DFT results

* Cr4 Mn1 Se8 Zn1 (F-43m, no. 216): HSE electronic permittivity 8.83, refractive index 2.97, birefringence 0.000, reflectance below the gap 0.246, electronic polarisability 51.4 Å³ per formula unit
* La3 O6 Sc1 (Cmc21, no. 36): r²SCAN electronic permittivity 4.11, ionic permittivity 13.7, refractive index 2.03, birefringence 0.021, reflectance below the gap 0.115, electronic polarisability 19.8 Å³ per formula unit
* chopinite Mg3(PO4)2 (P21/c, no. 14): HSE electronic permittivity 2.50, refractive index 1.58, birefringence 0.036, reflectance below the gap 0.051, electronic polarisability 11.3 Å³ per formula unit; vs experiment: refractive index = 1.559 (farringtonite, at 589 nm, greatest principal value, natural mineral)
* Al1 O3 Y1 (R-3c, no. 167): r²SCAN electronic permittivity 3.95, ionic permittivity 38.9, refractive index 1.99, birefringence 0.046, reflectance below the gap 0.109, electronic polarisability 5.97 Å³ per formula unit; vs experiment: Al1 O3 Y1 (Pnma): refractive index = 1.97 (mean index), size of the birefringence = 0.017 (single crystal, at 589 nm); Al1 O3 Y1 (orthorhombic distorted perovskite (Pbnm), Pnma): electronic permittivity = 3.7 (single crystal, along c, 300 K, spectroscopic ellipsometry)
* Li2 O6 Te1 W1 (P21/c, no. 14): HSE electronic permittivity 3.67, refractive index 1.92, birefringence 0.179, reflectance below the gap 0.099, electronic polarisability 13.7 Å³ per formula unit
* Nb1 O4 Sc1 (C2/c, no. 15): r²SCAN electronic permittivity 5.16, ionic permittivity 23.4, refractive index 2.27, birefringence 0.165, reflectance below the gap 0.151, electronic polarisability 9.12 Å³ per formula unit
* Ag2HgGeTe3S (Cm): r2SCAN and r2SCAN+rVV10 electronic permittivity 12.0, ionic permittivity 4.37, refractive index 3.47, birefringence 0.661, reflectance below the gap 0.305, electronic polarisability 43.5 Å³ per formula unit
* As1 K1 Se2 (Cc, no. 9): r2SCAN and r2SCAN+rVV10 electronic permittivity 5.14, ionic permittivity 2.76, refractive index 2.27, birefringence 0.399, reflectance below the gap 0.150, electronic polarisability 16.7 Å³ per formula unit
* Au2 Ba1 Ge1 S2 Se2 (C2, no. 5): HSE electronic permittivity 6.31, refractive index 2.51, birefringence 0.289, reflectance below the gap 0.185, electronic polarisability 31.9 Å³ per formula unit
* P2 S6 Th1 (P42/m, no. 84): r2SCAN and r2SCAN+rVV10 electronic permittivity 4.90, ionic permittivity 3.12, refractive index 2.21, birefringence 0.264, reflectance below the gap 0.143, electronic polarisability 31.8 Å³ per formula unit
* CdGe2O5 (P-1): r²SCAN electronic permittivity 3.88, ionic permittivity 9.03, refractive index 1.97, birefringence 0.060, reflectance below the gap 0.107, electronic polarisability 10.5 Å³ per formula unit
* B3 H12 Rb1 Sr1 (Pna21, no. 33): HSE electronic permittivity 2.45, refractive index 1.57, birefringence 0.003, reflectance below the gap 0.049, electronic polarisability 14.9 Å³ per formula unit
* Ag1 O6 Se2 Sr1 (C2/c, no. 15): r2SCAN and HSE06 electronic permittivity 3.65, ionic permittivity 3.83, refractive index 1.91, birefringence 0.457, reflectance below the gap 0.098, electronic polarisability 18.4 Å³ per formula unit
* Hf1 S4 Zr1 (C2/m, no. 12): HSE electronic permittivity 6.88, refractive index 2.62, birefringence 0.773, reflectance below the gap 0.201, electronic polarisability 22.0 Å³ per formula unit
* Al1 H1 Si1 Sr1 (P3m1, no. 156): HSE electronic permittivity 10.9, refractive index 3.30, birefringence 0.351, reflectance below the gap 0.286, electronic polarisability 14.0 Å³ per formula unit
* O1 Se1 Sn1 Sr1 (Pnma, no. 62): r2SCAN and r2SCAN+rVV10 electronic permittivity 6.24, ionic permittivity 7.99, refractive index 2.50, birefringence 0.383, reflectance below the gap 0.183, electronic polarisability 14.6 Å³ per formula unit
* Sr3O2(PO4) (Cmc21): r2SCAN and HSE06 electronic permittivity 4.64, ionic permittivity 5.50, refractive index 2.15, birefringence 1.297, reflectance below the gap 0.134, electronic polarisability 21.0 Å³ per formula unit
* B2 Cd1 F1 K1 O6 Zn2 (P-31c, no. 163): HSE electronic permittivity 2.71, refractive index 1.65, birefringence 0.114, reflectance below the gap 0.060, electronic polarisability 14.3 Å³ per formula unit
* Cu2 O3 Sr1 (Cmmm, no. 65): PBEsol+U electronic permittivity 7.65, ionic permittivity 5.89, refractive index 2.77, birefringence 1.552, reflectance below the gap 0.220, electronic polarisability 12.9 Å³ per formula unit
* Al1 F6 In1 (R-3, no. 148): r²SCAN electronic permittivity 2.10, ionic permittivity 3.20, refractive index 1.45, birefringence 0.006, reflectance below the gap 0.034, electronic polarisability 6.39 Å³ per formula unit
* H8 Li3 N4 Na1 (I-4, no. 82): r²SCAN electronic permittivity 2.48, ionic permittivity 2.97, refractive index 1.57, birefringence 0.012, reflectance below the gap 0.050, electronic polarisability 11.3 Å³ per formula unit
* κ-AlF3: HSE electronic permittivity 1.81, refractive index 1.35, birefringence 0.002, reflectance below the gap 0.022, electronic polarisability 2.42 Å³ per formula unit; vs experiment: AlF3 (R-3c): refractive index = 1.35 (at 500 nm)
* Au1 Bi3 O6 (P2/m, no. 10): r²SCAN electronic permittivity 6.37, ionic permittivity 42.9, refractive index 2.52, birefringence 0.220, reflectance below the gap 0.187, electronic polarisability 23.7 Å³ per formula unit
* brownmillerite-type Ca2Cr2O5: HSE electronic permittivity 4.23, refractive index 2.06, birefringence 0.220, reflectance below the gap 0.120, electronic polarisability 13.6 Å³ per formula unit